Within BEEF-vdW, Ti2Ni6B (Fm-3m, cubic) is found to have a density of electronic states g(E) within roughly 0.2 eV on either side of the Fermi level of 1.481 states/eV per atom. Within r²SCAN+rVV10, Pt3Rh3Al2 (Pmmm, orthorhombic) (in the Pt3Cu3Al2 lattice) is found to have a density of electronic states g(E) within roughly 0.2 eV on either side of the Fermi level of 0.726 states/eV per atom. Cr2Hf2C3 (R3m, rhombohedral) ((10-10) in-plane biaxial strain of +2%, no out-of-plane cell relaxation) was studied in AM05 (remark: doubtful: the average over energy may be far from the value at the Fermi level itself, and can even change the other way), where its density of electronic states g(E) within roughly 0.2 eV on either side of the Fermi level equals 0.320 states/eV per atom. Within DFT-r2SCAN, Ti5Al4 (I4/mmm) is found to have a density of electronic states g(E) within roughly 0.2 eV on either side of the Fermi level of 0.502 states/eV per atom. Mn2Mo (C2/m, monoclinic) was studied in DFT-r2SCAN (remark: doubtful), where its density of electronic states g(E) within roughly 0.2 eV on either side of the Fermi level equals 0.876 states/eV per atom, its spin polarization P close to the Fermi level equals -3.98 % and its maximum local spin moment equals 3.390 Bohr magnetons. Ba2CaRuSe6 (I4/m, tetragonal) (+1.2% biaxial strain parallel to (001)) was studied in DFT-r2SCAN, where its density of electronic states g(E) within roughly 0.2 eV on either side of the Fermi level equals 0.440 states/eV per atom, its maximum local spin moment equals 0.001 Bohr magnetons, its strain energy equals 3.466 meV per atom and its mean biaxial stress (tension positive) equals 1.597 GPa. VCu8 (I4/mmm, tetragonal) was studied in DFT-HSE06 (remark: not the ground state), where its density of electronic states g(E) within roughly 0.2 eV on either side of the Fermi level equals 0.289 states/eV per atom, its spin polarization P close to the Fermi level equals -0.80 % and its maximum local spin moment equals 2.346 Bohr magnetons. hafnium digermanide (I4/mmm, tetragonal) was studied in DFT-HSE06, where its density of electronic states g(E) within roughly 0.2 eV on either side of the Fermi level equals 0.533 states/eV per atom and its ⟨v_F⟩ equals 7.247 10⁵ m/s. Within r²SCAN+SOC, Sr2Pd3CdBi4 (P-4m2, tetragonal) (remark: doubtful) is found to have a density of electronic states g(E) within roughly 0.2 eV on either side of the Fermi level of 0.343 states/eV per atom. Within DFT-r2SCAN, TiAgGe2 (P4/nmm, tetragonal) (in the HfAgGe2 lattice) is found to have a density of electronic states g(E) within roughly 0.2 eV on either side of the Fermi level of 0.513 states/eV per atom, a VRH shear modulus G of 43.29 GPa, a modulus of elasticity (Hill average) of 110.4 GPa, an elastic modulus C11 of 136.5 GPa, an elastic modulus C12 of 79.14 GPa and an elastic modulus C13 of 51.42 GPa. Within rMS-RPBEl, Sn2Ge (Fm-3m, cubic) is found to have a density of electronic states g(E) within roughly 0.2 eV on either side of the Fermi level of 0.404 states/eV per atom and a ⟨v_F⟩ of 9.627 10⁵ m/s. Within DFT-HSE06, Pt4GeSi (P4/mmm) is found to have a density of electronic states g(E) within roughly 0.2 eV on either side of the Fermi level of 0.185 states/eV per atom. Within DFT-r2SCAN, dicobalt nitride (P-31m, trigonal) is found to have a density of electronic states g(E) within roughly 0.2 eV on either side of the Fermi level of 0.914 states/eV per atom. LaPtAlGe (Cmcm) (-1% uniaxial strain along [010]) was studied in DFT-PBEsol, where its density of electronic states g(E) within roughly 0.2 eV on either side of the Fermi level equals 0.626 states/eV per atom, its strain energy equals 0.603 meV per atom and its axial stress under uniaxial loading (tensile positive) equals -0.937 GPa. CoPt3 (Pm-3m) was studied in AM05, where its density of electronic states g(E) within roughly 0.2 eV on either side of the Fermi level equals 1.338 states/eV per atom, its ⟨v_F⟩ equals 3.195 10⁵ m/s, its spin polarization P close to the Fermi level equals -44.52 %, its VRH shear modulus G equals 109.0 GPa, its modulus of elasticity (Hill average) equals 288.1 GPa and its elastic modulus C11 equals 373.4 GPa. Experimentally, it has a C11 of 297 GPa (L12 ordered (Cu3Au type), single crystal, 300 K, inelastic neutron scattering). W8Re (I4/mmm) (on the lattice of Nb8Re) was studied in HSE12s, where its density of electronic states g(E) within roughly 0.2 eV on either side of the Fermi level equals 0.466 states/eV per atom. Co7Pd (P-6m2, hexagonal) was studied in DFT (LDA), where its density of electronic states g(E) within roughly 0.2 eV on either side of the Fermi level equals 0.853 states/eV per atom, its spin polarization P close to the Fermi level equals -61.85 % and its maximum local spin moment equals 1.611 Bohr magnetons. U2PtC2 (I4/mmm, tetragonal) was studied in DFT (LDA), where its density of electronic states g(E) within roughly 0.2 eV on either side of the Fermi level equals 1.834 states/eV per atom, its spin polarization P close to the Fermi level equals 59.11 % and its maximum local spin moment equals 0.778 Bohr magnetons. tin sesquiselenide (R-3m, rhombohedral) (in the Sn2Te3 lattice) was studied in rVV10 (remark: doubtful), where its density of electronic states g(E) within roughly 0.2 eV on either side of the Fermi level equals 0.259 states/eV per atom. Within r²SCAN+D3(BJ), NbSn2S6 (C2/m, monoclinic) is found to have a density of electronic states g(E) within roughly 0.2 eV on either side of the Fermi level of 0.203 states/eV per atom. Within r²SCAN+rVV10, CoGe (F-43m) is found to have a density of electronic states g(E) within roughly 0.2 eV on either side of the Fermi level of 0.575 states/eV per atom, a ⟨v_F⟩ of 5.261 10⁵ m/s and an energy per atom referenced to the C2/m structure of 771.9 meV per atom. Within rev-vdW-DF2, MnCdS2 (P-4m2) (on the lattice of MnCoS2) is found to have a density of electronic states g(E) within roughly 0.2 eV on either side of the Fermi level of 0.765 states/eV per atom, a ⟨v_F⟩ of 2.429 10⁵ m/s, a spin polarization P close to the Fermi level of -19.32 % and a maximum local spin moment of 3.543 Bohr magnetons. Within optB86b-vdW, Pd5Ag (C2/m, monoclinic) is found to have a density of electronic states g(E) within roughly 0.2 eV on either side of the Fermi level of 1.726 states/eV per atom. U3Si (I4/mcm) (+0.8% biaxial strain in the (100) plane) was studied in DFT-PBEsol, where its density of electronic states g(E) within roughly 0.2 eV on either side of the Fermi level equals 2.149 states/eV per atom, its strain energy equals 2.523 meV per atom and its mean biaxial stress (tension positive) equals 2.549 GPa. Sc6SiC (P2/m) was studied in DFT-r2SCAN (remark: doubtful: the average over energy may be far from the value at the Fermi level itself, and can even change the other way), where its density of electronic states g(E) within roughly 0.2 eV on either side of the Fermi level equals 1.119 states/eV per atom. Zr5Cd2C3 (R-3m, rhombohedral) was studied in DFT-HSE06, where its density of electronic states g(E) within roughly 0.2 eV on either side of the Fermi level equals 0.329 states/eV per atom. Within DFT-r2SCAN, CsRbNbCl4Br2 (I-4m2, tetragonal) (under uniaxial strain of -3% in the [001] direction) is found to have a density of electronic states g(E) within roughly 0.2 eV on either side of the Fermi level of 1.219 states/eV per atom, a strain energy of 1.295 meV per atom and an axial stress under uniaxial loading (tensile positive) of -0.372 GPa. Within DFT (LDA), zinc-blende manganese telluride (+1.5% biaxial strain parallel to (111)) is found to have a density of electronic states g(E) within roughly 0.2 eV on either side of the Fermi level of 0.850 states/eV per atom, a ⟨v_F⟩ of 2.717 10⁵ m/s, a spin polarization P close to the Fermi level of -43.49 %, a maximum local spin moment of 3.981 Bohr magnetons, a magneto-crystalline anisotropy energy per atom (positive values indicate an easy axis) of -0.068 meV per atom and a K_u of -0.384 MJ/m³. Experiment gives unstrained MnTe (NiAs type, P63/mmc) an ordered moment of 5 μB (for Mn). Within AM05, TiZrCN (R3m, rhombohedral) is found to have a density of electronic states g(E) within roughly 0.2 eV on either side of the Fermi level of 0.310 states/eV per atom and a ⟨v_F⟩ of 6.452 10⁵ m/s. SnPtS2Te2 (P2/m, monoclinic) was studied in DFT (LDA), where its density of electronic states g(E) within roughly 0.2 eV on either side of the Fermi level equals 0.300 states/eV per atom. BaHfP2 (P4/nmm, tetragonal) was studied in SOGGA, where its density of electronic states g(E) within roughly 0.2 eV on either side of the Fermi level equals 0.080 states/eV per atom. Within PBEsol+SOC, Ca6Pt2Au (P-31m) (on the lattice of Sr6Pt2Au) is found to have a density of electronic states g(E) within roughly 0.2 eV on either side of the Fermi level of 0.609 states/eV per atom.